First-principles data

Q: What does HSE12 give for monoclinic CaLa2Ru(1 0 0) [C2/m] (6.3 Å thick film) (remark: doubtful)?
A: The calculated direct band gap is 0.439 eV.

Q: What does TASK give for the (001) surface of Al2O3 [P21/c] (7.5 Å film)?
A: The calculated direct band gap is 5.149 eV.
In the lab, bulk Al2O3 (α (sapphire), R-3c) shows a band gap of 8.8 eV.

Q: What does HSE12s+SOC give for the (100) surface of TaWO4 [Pmn21] (5.5 Å film)?
A: The calculated direct band gap is 0.974 eV.

Task: estimate the hybrid DFT (HSE06) result for the (010) surface of CdHg4ZnS6 [Cm] (12.2 Å film).
Answer: calculated direct band gap 1.654 eV

Q: What does HSEsol+SOC give for monoclinic BiLaO2Se(0 1 0) [P21/m] (8.1 Å thick film)?
A: The calculated direct band gap is 2.732 eV.

Task: estimate the sX-LDA result for the (100) surface of RbAuSeS2 [C2/c] (9.1 Å film) (remark: doubtful: the cells may differ in a second way, such as a distortion that only some of them made, so their differences needn't come from the stated change).
Answer: calculated direct band gap 2.110 eV

Q: What does DFT (PBEsol) give for the (100) surface of Sr2Ca2SbBiO [I4mm] (9.5 Å film) (remark: doubtful: the gap is so narrow that the bands may be crossed or inverted)?
A: The calculated direct band gap is 0.142 eV.

Q: What does SCAN give for cubic CsH6KSi [F-43m]?
A: The calculated direct band gap is 2.934 eV.

Task: estimate the DFT (LDA) result for rutile-type O2Si.
Answer: calculated direct band gap 5.809 eV
As measured, it has an optical gap of 8.75 eV (single crystal, 290 K, optical absorption threshold).

Q: What does hybrid DFT (HSE06) give for Ga3As2Sb [P31m]?
A: The calculated direct band gap is 0.482 eV.

Q: What does HLE16 give for orthorhombic CdMg2Se2Te(1 0 0) [Cmc21] (6.5 Å thick film)?
A: The calculated direct band gap is 3.223 eV.

Task: estimate the DFT (LDA) result for orthorhombic ordered GaP0.6As0.4(1 0 0) [Imm2] (7.8 Å thick film).
Answer: calculated direct band gap 1.165 eV
As measured, GaP0.6As0.4 (alloy, F-43m) has a smallest direct gap of 2.16 eV (polycrystal, 1e+17 carriers per cm³, 300 K, electroreflectance).